Calculated properties

Zn$_{4}$Cd$_{2}$S$_{2}$TeSe$_{3}$ in Cm, monoclinic, +2% uniaxial strain along [001], other dimensions held by HSE06 hybrid DFT => calculated energy band gap 1.7 eV
CaCu2S2 in P-3m1 by SCAN (remark: doubtful: it includes the strain energy of another functional's geometry) => formation energy from the elements -1.1 eV per atom
GaZr$_{2}$B in R$\bar{3}$m, rhombohedral by PBEsol+SOC => D(E) averaged from about 0.2 eV below to about 0.2 eV above E$_{F}$ 0.465 states/eV per atom, mean Fermi velocity ⟨v$_{F}$⟩ 4.582 10⁵ m/s
Ni$_{2}$PtSi in I$\bar{4}$m2, tetragonal by MACE-MPA-0 (machine-learned potential) => mean atomic volume 12 Å³ per atom
CClN in Pmmn, at 1.5 GPa by HSE06+D3 => length of lattice vector a 3.672 angstrom, b-axis lattice constant 5.408 angstrom, length of lattice vector c 5.568 angstrom, mass per unit volume 1.846 g/cm^3, nearest-neighbor distance averaged over all atoms 1.304 angstrom [lab value: CClN (Pmmn): a = 3.977, b = 5.684, c = 5.74 Å (diffraction, on the paper's own axes)]
CdGa4Sb4Se in Cm by DFT-LDA => calculated energy band gap 0.0 eV
Pd5Ag2Te in I4mm, +1.2% uniaxial strain along [001] by mBEEF => D(E) averaged from about 0.2 eV below to about 0.2 eV above E$_{F}$ 0.447 states/eV per atom
AlMn in P4/mmm, tetragonal, +3% uniaxial strain along [110], other dimensions held by WC => D(E) averaged from about 0.2 eV below to about 0.2 eV above E$_{F}$ 0.547 states/eV per atom, mean Fermi velocity ⟨v$_{F}$⟩ 4.539 10⁵ m/s, spin polarization near the Fermi level -40.79 %, largest atomic spin magnetic moment 2.231 Bohr magnetons [lab value: unstrained AlMn (τ, P4/mmm): ordered moment = 1.94 μB (for Mn)]
ordered VSe$_{0.25}$Te$_{1.75}$ in P3m1, trigonal, on the lattice of Mo4SeTe7 by DFT-LDA => D(E) averaged from about 0.4 eV below to about 0.4 eV above E$_{F}$ 0.749 states/eV per atom, spin polarization near the Fermi level -7.50 %, largest atomic spin magnetic moment 0.711 Bohr magnetons
ordered Rb$_{0.5}$K$_{0.5}$ClF$_{6}$ in R$\bar{3}$, rhombohedral, +1% biaxial strain in the (11-20) plane by r2SCAN meta-GGA => E$_{strain}$ -0.156 meV/atom, average of the two in-plane principal stresses (tension taken as positive) 0.417 GPa
YC$_{2}$ in C2/c, monoclinic by r2SCAN meta-GGA => formation energy from the elements -0.4 eV per atom [lab value: YC2 (I4/mmm): formation enthalpy = -26 kcal/mol (298.15 K)]
Nb$_{3}$Zr$_{3}$Ge$_{2}$Si in P$\bar{6}$2m, hexagonal by SevenNet-0 (machine-learned potential) => formation energy from the elements -0.5 eV per atom
V7Cu in I4/mmm by r2SCAN meta-GGA => D(E) averaged from about 0.2 eV below to about 0.2 eV above E$_{F}$ 1.136 states/eV per atom, polycrystalline shear modulus in the Voigt-Reuss-Hill approximation 46.91 GPa, isotropic Young's modulus in the Voigt–Reuss–Hill (VRH) scheme 130.1 GPa, elastic stiffness coefficient c$_{11}$ 260.4 GPa, elastic stiffness coefficient c$_{12}$ 158.6 GPa, elastic stiffness coefficient c$_{13}$ 155.1 GPa
C2Cl4N3P in Cmcm by rVV10 => calculated minimum direct energy gap 3.491 eV
Sb$_{4}$N$_{6}$S in Pnnm, orthorhombic by DFT-LDA => calculated minimum direct energy gap 0.579 eV
GaLi$_{2}$RhSc$_{4}$ in R$\bar{3}$m, rhombohedral by DFT (PBEsol) => formation energy from the elements -0.4 eV per atom
MoKCs$_{2}$Br$_{6}$ in Fm$\bar{3}$m, cubic by optPBE-vdW => largest atomic spin magnetic moment 2.450 Bohr magnetons, VRH Poisson's ratio 0.290, polycrystalline longitudinal sound velocity 2.746 km/s, transverse acoustic velocity v$_{T}$ in polycrystalline form 1.492 km/s, elastic-constant Debye temperature T$_{D}$ 147.9 K
NiK$_{3}$O$_{2}$ in P4$_{2}$/mnm, tetragonal by mBEEF => formation energy from the elements -1.2 eV per atom
C54 TiGe$_{2}$ by DFT (PBEsol) => mean atomic volume 16 Å³ per atom [lab value: volume = 15.97 Å³/atom (diffraction)]
CoNbTa$_{2}$Zr$_{2}$ in C2/m, monoclinic, +2% uniaxial strain along [001] by r2SCAN meta-GGA => D(E) averaged from about 0.2 eV below to about 0.2 eV above E$_{F}$ 0.657 states/eV per atom, E$_{strain}$ 3.942 meV/atom, uniaxial tensile stress (negative in compression) 3.343 GPa
UFeGa$_{5}$ in P4/mmm by r2SCAN meta-GGA => D(E) averaged from about 0.2 eV below to about 0.2 eV above E$_{F}$ 0.790 states/eV per atom, spin polarization near the Fermi level -35.87 %, largest atomic spin magnetic moment 1.124 Bohr magnetons
ordered Mg$_{0.5}$Zn$_{0.5}$ZrPt$_{2}$ in R$\bar{3}$m, rhombohedral, R-3m order with 50% unlike pairs by DFT (PBEsol) => mean atomic volume 17 Å³ per atom
RhFeLa$_{2}$O$_{6}$ in R$\bar{3}$, rhombohedral by SOGGA => largest atomic spin magnetic moment 3.739 Bohr magnetons, median energy of optical excitations 2.357 eV
Ti3Co2Ni in C2/c, -2.25% uniaxial strain along [001] by DFT (PBEsol) => calculated energy band gap 0.0 eV